Simulation summary

tetragonal Zn4GaSbSe8 (P-4) was studied in HSE, where its theoretical least direct gap equals 0.83 eV.
ZnHfO3 (R-3c) was studied in HSE, where its theoretical least direct gap equals 5.24 eV, its theoretical band gap with spin-orbit coupling equals 5.20 eV, its density equals 8.17 g/cm³ and its energy above competing phases equals 80 meV/atom.
Cu3ZnInSnO6 (C2) was studied in HSE, where its theoretical least direct gap equals 1.83 eV, its theoretical band gap with spin-orbit coupling equals 1.83 eV, its density equals 6.28 g/cm³ and its energy above competing phases equals 8 meV/atom.
tetragonal GeSi4 (I41/a) was studied in HSE, where its theoretical least direct gap equals 1.85 eV and its theoretical band gap with spin-orbit coupling equals 1.08 eV. In experiments on Si0.8Ge0.2 (alloy, amorphous), the optical gap is 1.62 eV (film, hydrogenated (a-Si1-xGex:H), glow discharge).
trigonal Si10C10F (P-3m1) was studied in HSE, where its theoretical least direct gap equals 3.78 eV.
MgUO2Cl4 (C2/m) was studied in HSE, where its theoretical least direct gap equals 3.74 eV and its theoretical band gap with spin-orbit coupling equals 3.46 eV.
Within HSE, orthorhombic Ag2CdSiS4 (Pmn21) is found to have a theoretical least direct gap of 2.21 eV, a density of 4.47 g/cm³ and an energy above competing phases of -16 meV/atom. Experimentally, it has a band gap of 2.56 eV (powder, diffuse reflectance).
trigonal BaCu2GeS4 (P3121) was studied in HSE, where its theoretical least direct gap equals 2.39 eV. In experiments on it, the band gap is 2.47 eV (powder).
Within HSE, Mg3Zn5Pt4O16 (P2) is found to have a theoretical least direct gap of 3.58 eV, a theoretical band gap with spin-orbit coupling of 3.54 eV, a density of 7.75 g/cm³ and an energy above competing phases of -6 meV/atom.
rhombohedral LiScSe2 (R-3m) was studied in HSE, where its theoretical least direct gap equals 3.01 eV and its theoretical band gap with spin-orbit coupling equals 1.85 eV.
Within HSE, monoclinic HfZrO4 (P21/c) is found to have a theoretical least direct gap of 5.69 eV.
monoclinic Na2Lu4Si9ON16 (Cm) was studied in r²SCAN, where its theoretical least direct gap equals 3.48 eV.
cubic Mg3WO6 (Ia-3) was studied in HSE, where its theoretical least direct gap equals 4.95 eV.
tetragonal ZnSnN2 (P-4m2) was studied in HSE, where its theoretical least direct gap equals 1.10 eV and its theoretical band gap with spin-orbit coupling equals 1.10 eV.
monoclinic HgPdO2 (C2/m) was studied in HSE, where its theoretical least direct gap equals 2.45 eV.
Within HSE, Li2MgHf2N4 (R-3m) is found to have a theoretical least direct gap of 3.57 eV and a theoretical band gap with spin-orbit coupling of 2.51 eV.
monoclinic Mg5InGa6Al3Te20 (C2) was studied in HSE, where its theoretical least direct gap equals 2.44 eV and its theoretical band gap with spin-orbit coupling equals 2.08 eV.
triclinic Ag2BeSiSe2S2 (P1) was studied in HSE, where its theoretical least direct gap equals 2.94 eV.
Within HSE, orthorhombic SmAgS2 (Pnma) (remark: 4f levels left out) is found to have a theoretical least direct gap of 3.13 eV.
Within HSE, orthorhombic ZnAl2GeN4 (Pmn21) is found to have a theoretical least direct gap of 4.44 eV, a theoretical band gap with spin-orbit coupling of 4.44 eV, a density of 4.74 g/cm³ and an energy above competing phases of -2 meV/atom.
Within HSE, monoclinic Zn5Te4Se (P21) is found to have a theoretical least direct gap of 2.25 eV.
Within HSE, orthorhombic Ca5Y2O8 (Immm) is found to have a theoretical least direct gap of 4.73 eV.
Within HSE, cubic Li6O2Te (Fd-3m) is found to have a theoretical least direct gap of 4.44 eV.
Pr2TeSe2 (I-42d) was studied in HSE (remark: 4f levels left out), where its theoretical least direct gap equals 1.87 eV.
Within HSE, tetragonal In4SbAsP2 (I-4) is found to have a theoretical least direct gap of 0.75 eV and a theoretical band gap with spin-orbit coupling of 0.64 eV.
monoclinic Cu3PSe3S (Cm) was studied in HSE, where its theoretical least direct gap equals 1.51 eV, its theoretical band gap with spin-orbit coupling equals 1.44 eV, its density equals 5.10 g/cm³ and its energy above competing phases equals 15 meV/atom.
Within HSE, KC3ON4H (C2/c) is found to have a theoretical least direct gap of 3.89 eV.
Within HSE, Cd2TeO5 (Cmcm) is found to have a theoretical least direct gap of 2.40 eV, a theoretical band gap with spin-orbit coupling of 2.40 eV, a density of 6.21 g/cm³ and an energy above competing phases of 35 meV/atom.
orthorhombic Na2MoO2F4·H2O (P212121) was studied in HSE, where its theoretical least direct gap equals 5.39 eV.
CsAlS2 (C2/c) was studied in HSE, where its theoretical least direct gap equals 4.54 eV and its theoretical band gap with spin-orbit coupling equals 4.53 eV.
Within HSE, tetragonal Cs2KYH6 (P4/mmm) is found to have a theoretical least direct gap of 1.68 eV and a theoretical band gap with spin-orbit coupling of 1.17 eV.
Within HSE, LaSiTe3 (P21/c) is found to have a theoretical least direct gap of 2.23 eV and a theoretical band gap with spin-orbit coupling of 1.79 eV.